First-principles data

At the rVV10 level, Co5CuAl4 (P4/mmm) (pressure: 10 GPa) shows a magnetic moment per atom of 0.05 Bohr magnetons per atom. At the GGA-PBEsol level, Ba2CoCuN2 (Pmmm) shows a magnetic moment per atom of 0.00 Bohr magnetons per atom. According to vdW-DF, TaTiCo6 (I4mm) has a magnetic moment per atom of 0.58 Bohr magnetons per atom. According to vdW-DF-cx, Hf4Fe3Ir (P4/mmm) has a magnetic moment per atom of 0.10 Bohr magnetons per atom. At the PBEsol+SOC level, Ta3Co7FeAl (P3m1) shows a magnetic moment per atom of 0.38 Bohr magnetons per atom. At the HSE06 hybrid DFT level, GdCo2Ge2 (I4/mmm) (cell parameters taken from NpCo2Ge2) (remark: doubtful: the cell isn't fully relaxed) shows a magnetic moment per atom of 1.40 Bohr magnetons per atom. According to GGA-PBEsol, W3VCrN5 (R3m) (pressure: 1.5 GPa) (remark: not the ground state) has a magnetic moment per atom of 0.29 Bohr magnetons per atom. According to r2SCAN meta-GGA, Ba2SrRuO6 (R-3) has a magnetic moment per atom of 0.20 Bohr magnetons per atom. At the TASK level, MnFePt3Ni3 (C2/m) shows a magnetic moment per atom of 1.34 Bohr magnetons per atom. According to PBEsol+SOC, cubic perovskite barium ruthenium trioxide (Pm-3m) has a magnetic moment per atom of 0.31 Bohr magnetons per atom. In the lab, it shows a saturation moment per atom of 0.16 μB (3C cubic perovskite). At the GGA-PBEsol level, Ti3VO8 (Immm) (+1.5% biaxial (100) strain at constant perpendicular cell length) shows a magnetic moment per atom of 0.08 Bohr magnetons per atom. According to HSE06 hybrid DFT, UFeSe3 (Cmcm) has a magnetic moment per atom of 0.40 Bohr magnetons per atom. At the SCAN level, CrCo2Ge Heusler alloy shows a magnetic moment per atom of 1.00 Bohr magnetons per atom. According to GGA-PBEsol, BaGdS2 (R-3m) has a magnetic moment per atom of 1.72 Bohr magnetons per atom. According to DFT-LDA, Mn3Sn (Pm-3n) (remark: not the ground state) has a magnetic moment per atom of 2.69 Bohr magnetons per atom. According to r2SCAN meta-GGA, TiV2Ta3Ge3 (Amm2) (+4.5% [001]/[100] shear strain) has a magnetic moment per atom of 0.35 Bohr magnetons per atom.